{"compound": "ZrAg2F7", "space_group": "C2/c, #15", "method": "r2SCAN and HSE06", "static k value": 15.6}
{"compound": "huntite-type ErAl3B4O12", "method": "DFT-r2SCAN", "remark": "signs depend on the cell's orientation", "NLO coefficient d11 [pm/V]": 1.73}
{"compound": "Bi8Te9", "space_group": "R-3m, #166", "system": "hole-type charge carriers", "method": "HSE06+SOC", "thermopower at 300 K for a doping level of 1e+18 cm⁻³ [μV K⁻¹]": 33, "thermopower at 300 K for a doping level of 1e+19 cm⁻³ [μV K⁻¹]": 36, "thermopower at 300 K for a doping level of 1e+20 cm⁻³ [μV K⁻¹]": 29, "thermopower at 300 K for a doping level of 1e+21 cm⁻³ [μV K⁻¹]": 24}
{"compound": "Rb4Ca3H10", "space_group": "I4/mmm", "method": "DFT-r2SCAN", "maximum phonon frequency [cm-1]": 1323, "mean vibrational frequency [cm-1]": 459, "T_D derived from the average phonon frequency [K]": 881, "widest phononic band gap [cm-1]": 163, "phonon zero-point energy E_ZP [meV per atom]": 85.4, "specific heat capacity at constant volume c_V (T = 298 K) [J/g·K]": 0.607}
{"compound": "HfTaN", "space_group": "P4/nmm", "method": "DFT-r2SCAN", "DOS(E_F) (with SOC) [per eV per atom]": 0.45, "cohesive energy with SOC [eV/atom]": 7.34}
{"compound": "V4CrMnO12", "space_group": "P1, #1", "method": "PBEsol+U", "remark": "signs depend on the cell's orientation", "e21 [C m⁻²]": -0.41, "e22 [C m⁻²]": -0.06, "e23 [C m⁻²]": 0.05, "e24 [C m⁻²]": 0.13, "e25 [C m⁻²]": -0.01, "e26 [C m⁻²]": 0.06}
{"compound": "LiLaTiO4", "space_group": "P4/nmm", "method": "DFT-r2SCAN", "volume per atom [Å³ per atom]": 12.3, "experiment": "volume = 12.28 Å³/atom (diffraction)"}
{"compound": "K2Cd(SeO3)2", "space_group": "R-3m", "system": "electrons", "method": "r2SCAN+SOC", "thermopower at 900 K for a doping level of 1e+18 cm⁻³ [μV K⁻¹]": -704, "thermopower at 900 K for a doping level of 1e+19 cm⁻³ [μV K⁻¹]": -507, "thermopower at 900 K for a doping level of 1e+20 cm⁻³ [μV K⁻¹]": -317, "thermopower at 900 K for a doping level of 1e+21 cm⁻³ [μV K⁻¹]": -161}
{"compound": "orthorhombic black P", "method": "r2SCAN+rVV10", "orientation-averaged linear expansion coefficient α(300 K) [×10⁻⁶ K⁻¹]": 7.3, "mean CLTE, 300 K to 1000 K [×10⁻⁶ K⁻¹]": 7.7, "coefficient of thermal expansion at 300 K in the full quasiharmonic approximation [×10⁻⁶ K⁻¹]": 7.6, "electronic thermal expansion coefficient α_el [×10⁻⁶ K⁻¹]": -0.1, "Grüneisen parameter γ at 300 K": 0.31, "thermal pressure coefficient at 300 K [MPa/K]": 0.54, "experiment": "linear thermal expansion coefficient = 8.47 10⁻⁶/K (A17 orthorhombic, 298 to 750 K, synchrotron powder XRD); P (white phosphorus, I-43m): Grüneisen parameter = 1.28 (derived from expansion, compressibility and heat capacity)"}
{"compound": "fergusonite NbLaO4", "system": "electrons as charge carriers", "method": "HSE06+SOC", "maximum S²σ/τ at 300 K [×10¹⁰ W/(m K² s)]": 14, "maximum S²σ/τ at 600 K [×10¹⁰ W/(m K² s)]": 34, "maximum S²σ/τ at 900 K [×10¹⁰ W/(m K² s)]": 42}
{"compound": "GaFeTb3S7", "space_group": "P63, #173", "method": "DFT-r2SCAN", "rms thermal displacement of Tb atoms parallel to c at 298 K [Å]": 0.093, "298 K rms displacement ⟨u_⊥c²⟩^(1/2) of terbium atoms [Å]": 0.093, "rms thermal displacement of Fe atoms parallel to c at 298 K [Å]": 0.094, "298 K rms displacement ⟨u_⊥c²⟩^(1/2) of iron atoms [Å]": 0.114, "rms thermal displacement of Ga atoms parallel to c at 298 K [Å]": 0.078, "298 K rms displacement ⟨u_⊥c²⟩^(1/2) of gallium atoms [Å]": 0.093}
{"compound": "KYTe2", "space_group": "R-3m", "method": "r2SCAN+rVV10", "computed min. direct gap (incl. SOC) [eV]": 2.24}
{"compound": "TiS2", "space_group": "P63mc, #186", "system": "electrons as charge carriers", "method": "HSE06+SOC", "thermopower at 900 K for a doping level of 1e+18 cm⁻³ [μV K⁻¹]": 70, "thermopower at 900 K for a doping level of 1e+19 cm⁻³ [μV K⁻¹]": -342, "thermopower at 900 K for a doping level of 1e+20 cm⁻³ [μV K⁻¹]": -388, "thermopower at 900 K for a doping level of 1e+21 cm⁻³ [μV K⁻¹]": -195}
{"compound": "BaSe2S", "space_group": "P-421m, #113", "method": "r2SCAN+rVV10", "rms thermal displacement of Ba atoms parallel to c at 298 K [Å]": 0.102, "298 K rms displacement ⟨u_⊥c²⟩^(1/2) of barium atoms [Å]": 0.130, "rms thermal displacement of Se atoms parallel to c at 298 K [Å]": 0.128, "298 K rms displacement ⟨u_⊥c²⟩^(1/2) of selenium atoms [Å]": 0.111, "rms thermal displacement of S atoms parallel to c at 298 K [Å]": 0.116, "298 K rms displacement ⟨u_⊥c²⟩^(1/2) of sulfur atoms [Å]": 0.124}
{"compound": "SrSiAs2O8", "space_group": "C2/m, #12", "method": "DFT-r2SCAN", "As–O nearest-neighbor distance [Å]": 1.65, "Si–O nearest-neighbor distance [Å]": 1.73, "Sr–O nearest-neighbor distance [Å]": 2.58}
{"compound": "scrutinyite (PbO2)", "method": "r2SCAN+SOC", "remark": "The undoped crystal's own electrons and holes change the coefficient by 10 μV/K or more up to 10²¹ per cm³ at 300 K, up to 10²¹ at 600 K and up to 10²¹ at 900 K, and the second set's often at heavier doping and lower temperature too. Those values, of which some even have their sign reversed, hang on the overlap, and on giving electrons and holes the same relaxation time. r2SCAN can close a real gap", "intrinsic carrier conc. (T = 300 K) [per cm³]": 2.3e+19, "intrinsic carrier conc. (T = 600 K) [per cm³]": 6.3e+19, "intrinsic carrier conc. (T = 900 K) [per cm³]": 1.1e+20}
{"compound": "LiBiF6", "space_group": "R-3", "system": "electrons", "method": "HSE06+SOC", "thermopower at 900 K for a doping level of 1e+18 cm⁻³ [μV K⁻¹]": -672, "thermopower at 900 K for a doping level of 1e+19 cm⁻³ [μV K⁻¹]": -474, "thermopower at 900 K for a doping level of 1e+20 cm⁻³ [μV K⁻¹]": -280, "thermopower at 900 K for a doping level of 1e+21 cm⁻³ [μV K⁻¹]": -111}
{"compound": "TlC6OF5", "space_group": "P-1, #2", "system": "electrons as charge carriers", "method": "HSE06+SOC", "thermopower at 900 K for a doping level of 1e+18 cm⁻³ [μV K⁻¹]": -595, "thermopower at 900 K for a doping level of 1e+19 cm⁻³ [μV K⁻¹]": -397, "thermopower at 900 K for a doping level of 1e+20 cm⁻³ [μV K⁻¹]": -208, "thermopower at 900 K for a doping level of 1e+21 cm⁻³ [μV K⁻¹]": -71}
{"compound": "HoSF", "space_group": "P4/nmm", "system": "at 300 K", "method": "DFT-r2SCAN", "3rd-order/2nd-order force ratio in percent for thermal displacements with classical statistics": 14, "% of heat-carrying phonon scattering from 4ph processes": 6, "wave-like tunneling share of κ_L in percent": 4}
{"compound": "CoP3", "space_group": "Im-3", "system": "electrons", "method": "r2SCAN+SOC", "remark": "The undoped crystal's own electrons and holes change the coefficient by 10 μV/K or more up to 10²⁰ per cm³ at 300 K, up to 10²¹ at 600 K and up to 10²¹ at 900 K, and the second set's often at heavier doping and lower temperature too. Those values, of which some even have their sign reversed, hang on the overlap, and on giving electrons and holes the same relaxation time. r2SCAN can close a real gap. HSE06 gives these bands a gap of 0.17 eV", "thermopower at 600 K for a doping level of 1e+18 cm⁻³ [μV K⁻¹]": 7, "thermopower at 600 K for a doping level of 1e+19 cm⁻³ [μV K⁻¹]": -5, "thermopower at 600 K for a doping level of 1e+20 cm⁻³ [μV K⁻¹]": -101, "thermopower at 600 K for a doping level of 1e+21 cm⁻³ [μV K⁻¹]": -154}
{"compound": "TiOF2", "space_group": "C2221, #20", "method": "r2SCAN and r2SCAN+rVV10", "remark": "signs depend on the cell's orientation", "linear electro-optic coefficient r52 [pm/V]": 0.95, "linear electro-optic coefficient r41 [pm/V]": -0.36, "linear electro-optic coefficient r63 [pm/V]": -0.35}
{"compound": "WCaSr2N4", "space_group": "Pmn21, #31", "method": "DFT-r2SCAN", "powder SHG coefficient [pm/V]": 4.83, "largest nonlinear optical coefficient d with fundamental and second harmonic polarised in the same direction [pm/V]": 7.65, "Miller's delta [pm/V]": 0.101}
{"compound": "K2PtCl4", "space_group": "P4/mmm", "system": "at 300 K", "method": "r2SCAN+rVV10", "phonon frequency below which 50% of the heat is carried for a grain size of 100 nm [cm-1]": 38, "phonon frequency below which 90% of the heat is carried for a grain size of 100 nm [cm-1]": 120}
{"compound": "GdCsSiS4", "space_group": "P212121, #19", "method": "r2SCAN+rVV10", "mean on-site interatomic force constant (IFC) for Cs [N/m]": 29, "mean on-site interatomic force constant (IFC) for Gd [N/m]": 125, "mean on-site interatomic force constant (IFC) for Si [N/m]": 323, "mean on-site interatomic force constant (IFC) for S [N/m]": 141}